First-principles data

Crystal, Space group, Case, Theory, Remark, Result, measured
MoO2F2, Cmcm, at 300 K, r2SCAN+rVV10, -, median speed of the phonons responsible for heat conduction along the hardest heat-flow direction 1.3 km/s; median lifetime of heat-carrying phonons along the direction of lowest thermal conductivity 2.9 ps, -
Sc2S3, "Fddd, orthorhombic", hole carriers, HSE06 + SOC, -, (PF/τ)_max (300 K) 7.7 ×10¹⁰ W/(m K² s); (PF/τ)_max (600 K) 22 ×10¹⁰ W/(m K² s); (PF/τ)_max (900 K) 36 ×10¹⁰ W/(m K² s), -
La3Al5O12 garnet, -, temperature: 300 K, r2SCAN meta-GGA, -, percentage ratio of third-order to harmonic forces under classical thermal sampling 13; four-phonon percentage of the total scattering rate of heat-carrying phonons 3; percentage of lattice thermal conductivity from wave-like tunnelling 12, -
Ag2SnF6, P42/mnm, holes, r2SCAN + SOC, "The holes are so heavy that they may hop rather than move in bands, which the calculation assumes", "Seebeck coefficient (1e+18 cm⁻³ doping, 900 K) 854 uV/K; Seebeck coefficient (1e+19 cm⁻³ doping, 900 K) 666 uV/K; Seebeck coefficient (1e+20 cm⁻³ doping, 900 K) 467 uV/K; Seebeck coefficient (1e+21 cm⁻³ doping, 900 K) 268 uV/K", -
Sr2CrPaS6, "P21/c, monoclinic", temperature: 600 K, r2SCAN meta-GGA, -, phononic part of the thermal conductivity 1.3 W/mK; κL (isotopically pure) 1.3 W/mK; polycrystalline lattice thermal conductivity (100 nm grain size) 1.0 W/mK; thermal diffusivity α (lattice only) 0.72 mm²/s; heat capacity at constant volume (Cv) 1.74 MJ/(m³ K); Cv-weighted anharmonic phonon linewidth as % of frequency 4.9, -
orthorhombic CuGeO3, Pmma, -, PBEsol+U, without LO-TO splitting, highest phonon wavenumber at q = 0 (without LO–TO splitting) 837 cm^-1, highest zone-centre phonon = 879 cm⁻¹ (Raman scattering)
BaZr2O5, "C2/m, monoclinic", -, r2SCAN meta-GGA, -, root mean square displacement (RMSD) of O along the crystallographic a axis at 298 K 0.110 Å; square root of the b-axis mean-square displacement of O at 298 K 0.092 Å; square root of the c-axis mean-square displacement (MSD) of O at 298 K 0.099 Å, -
Ba3Cu2Zn2As4, P-3m1, -, r2SCAN+rVV10, -, one-dimensional rms displacement of Ba atoms at 0 K 0.039 Å; one-dimensional rms displacement of Cu atoms at 0 K 0.048 Å; one-dimensional rms displacement of Zn atoms at 0 K 0.049 Å; one-dimensional rms displacement of As atoms at 0 K 0.042 Å, -
CaPd3In2, P63/mmc, at 300 K, r2SCAN meta-GGA, "metallic, and in good metals electrons carry most of the heat; the lattice part leaves out scattering by electrons, so may be too high", lattice contribution to the thermal conductivity parallel to a 1.7 W/mK; κph ∥ b 1.7 W/mK; LTC along the c-axis 1.1 W/mK, -
CuS2F, "C2221, orthorhombic", CB electrons, r2SCAN + SOC, "The undoped crystal's own electrons and holes change the coefficient by 10 μV/K or more up to 10²¹ per cm³ at 300 K, up to 10²¹ at 600 K and up to 10²¹ at 900 K, and the second set's often at heavier doping and lower temperature too. Those values hang on the overlap, and on giving electrons and holes the same relaxation time. r2SCAN can close a real gap. HSE06 gives these bands no gap", "Seebeck coefficient (1e+18 cm⁻³ doping, 300 K) -4 uV/K; Seebeck coefficient (1e+19 cm⁻³ doping, 300 K) -4 uV/K; Seebeck coefficient (1e+20 cm⁻³ doping, 300 K) -5 uV/K; Seebeck coefficient (1e+21 cm⁻³ doping, 300 K) -6 uV/K", -
CuMg2InSe4, "Cm, monoclinic", CB electrons, r2SCAN + SOC, "The undoped crystal's own electrons and holes change the coefficient by 10 μV/K or more up to 10¹⁸ per cm³ at 600 K and up to 10¹⁹ at 900 K, and the second set's often at heavier doping and lower temperature too. Those values hang on the gap, and on giving electrons and holes the same relaxation time. r2SCAN usually makes a gap too narrow. HSE06 gives these bands a gap of 1.02 eV", "Seebeck coefficient (1e+18 cm⁻³ doping, 600 K) -172 uV/K; Seebeck coefficient (1e+19 cm⁻³ doping, 600 K) -148 uV/K; Seebeck coefficient (1e+20 cm⁻³ doping, 600 K) -58 uV/K", -
Pb2O(SO4), "C2/m, monoclinic", -, r2SCAN meta-GGA, -, maximum phonon frequency 1169 cm^-1; highest LO phonon frequency at Γ 1167 cm^-1; average phonon frequency 379 cm^-1; Debye characteristic temperature from the first moment of the phonon spectrum 727 K; widest gap in the phonon density of states 361 cm^-1; zero-point vibrational energy (ZPVE) 70.4 meV/atom, -
CaIn2O4, Cmcm, at 300 K, r2SCAN meta-GGA, -, phonon frequency at 50% of cumulative κ_lat (grain size 100 nm) 101 cm^-1; phonon frequency at 90% of cumulative κ_lat (grain size 100 nm) 277 cm^-1, -
Ag5(AsO4)F2, Amm2, -, r2SCAN + SOC, "The undoped crystal's own electrons and holes change the coefficient by 10 μV/K or more up to 10²⁰ per cm³ at 300 K, up to 10²⁰ at 600 K and up to 10²¹ at 900 K, and the second set's often at heavier doping and lower temperature too. Those values, of which some even have their sign reversed, hang on the gap, and on giving electrons and holes the same relaxation time. r2SCAN usually makes a gap too narrow. HSE06 gives these bands a gap of 1.15 eV", "σ/τ (undoped, 300 K) 0.80 ×10¹⁸ per Ω m s; σ/τ (undoped, 600 K) 3.2 ×10¹⁸ per Ω m s; σ/τ (undoped, 900 K) 6.4 ×10¹⁸ per Ω m s", -
Ca2SiS4, "Ama2, orthorhombic", -, r2SCAN meta-GGA, has imaginary modes, largest imaginary phonon frequency -36 cm^-1; maximum phonon frequency 556 cm^-1; highest LO phonon frequency at Γ 556 cm^-1, -
gamma-Nb4N3, "I4/mmm, tetragonal", -, r2SCAN meta-GGA, -, percent change in lattice parameter a per 1% change in volume 0.34; percent expansion of the c axis for 1% volume expansion 0.33, -